[PET-OMat-S (machine-learned potential)] (11-20) Cs4PBr surface [#166], 9.4 Å thick film: surface energy σ = 0.09 J m-2
[PBEsol] SnS2, phosphorus substituting for sulfur (P_S) in a sheet, 1 out of 24: total spin moment per cell = 1 μ_B, highest spin magnetic moment among all atomic sites = 0.290 μ_B
[PBE] MnP-type PdGe [Pnma]: DOS within ~0.4 eV of E_F = 0.287 states/eV per atom
[PBEsol] In2Ga4P3Sb3 [Pmm2], Cd substituting for In, 1 in 4: DOS within ~0.4 eV of E_F = 0.103 states/eV per atom
[PBEsol] (010) NiSn surface [#62], 9.5 Å thick film: surface energy σ = 1.44 J m-2
[PBE+D3(BJ)] MoVS4 [#187]: DOS within ~0.4 eV of E_F = 0.293 states/eV per atom, spin polarization near E_F = -19.14 %, highest spin magnetic moment among all atomic sites = 0.694 μ_B
[PBE] W2TeMoO12 [Pmmm] (remark: doubtful: the gap is so narrow that the bands may be inverted): electron effective mass = 0.22 m_e
[MACE-MPA-0 (machine-learned potential)] HfZr2CN2 [Immm]: cell volume per atom = 12.3 Å3/atom
[LDA] TiS2 [#164], sheet, thickness 1 layer (remark: doubtful): work function Φ = 5.88 eV
[PET-OMAD-S (machine-learned potential)] Zn3CdSe4 [P-43m]: cell volume per atom = 23.7 Å3/atom
[HSE06] PbSiC2 [#156]: calculated largest gap near E_F = 1.177 eV, calculated HOMO-LUMO energy gap ΔE_HL = 1.177 eV
[WC] W2Ta2SeSTe6 [Pm]: DOS within ~0.4 eV of E_F = 0.443 states/eV per atom, ΔE_mix vs. Pm WTaSeTe3 and Pm WTaSTe3 = 4.126 meV atom⁻¹
[PBEsol] (110) Sc3Al2N5 surface [#139], 6.5 Å thick film: surface energy σ = 1.18 J m-2
[PBE] (11-20) InGaAlP3 surface [#156], 4.0 Å thick film: electron affinity (EA) = 3.68 eV
[PBEsol] β-HgS [#216]: cell volume per atom = 25.5 Å3/atom; vs experimental value: volume 25.05 Å³/atom (diffraction)
[LDA] (001) pyrite-type CuS2 surface, 8.6 Å thick film: work function Φ = 5.38 eV
[PBEsol] pyrolusite (MnO2), neutral vacancy on the oxygen sublattice (V_O), 24-atom simulation cell: mean outward relaxation of the nearest neighbours around the defect = 0.084 Å, largest displacement magnitude among host-lattice atoms = 0.145 Å
[PBEsol] MoS2, chlorine substituting for sulfur (Cl_S) in a sheet, doped with 7.14% chlorine: total spin moment per cell = 1 μ_B, highest spin magnetic moment among all atomic sites = 0.225 μ_B
[r2SCAN] Ca3PbF8 [#123], bismuth substituting for lead (Bi_Pb), 1 out of 4 (remark: doubtful): ΔE_sub = 2.70 eV
[HSE06@PBE] CdCl2 [#166], sheet, thickness 1 layer: calculated E_g^dir = 5.242 eV; vs experimental value: bulk CdCl2 (R-3m): band gap 6.4 eV (single crystal, near-normal-incidence reflectance)
[PBE] CoPdSi2 [P21]: cell volume per atom = 12.6 Å3/atom
[PBEsol+D3] (110) cubic InP surface [#216], 4.2 Å thick film: calculated E_g^dir = 2.057 eV; vs experimental value: bulk InP (zincblende, F-43m): band gap 1.42 eV (direct)
[PBEsol] GaAlAs2 [#10]: lattice constant a = 6.967 Å, b-axis length = 4.028 Å, c-axis lattice parameter = 7.106 Å
[LDA] Ge2SSe [#26], sheet, 2L: harmonic mean of the directional hole effective masses = 0.439 m_e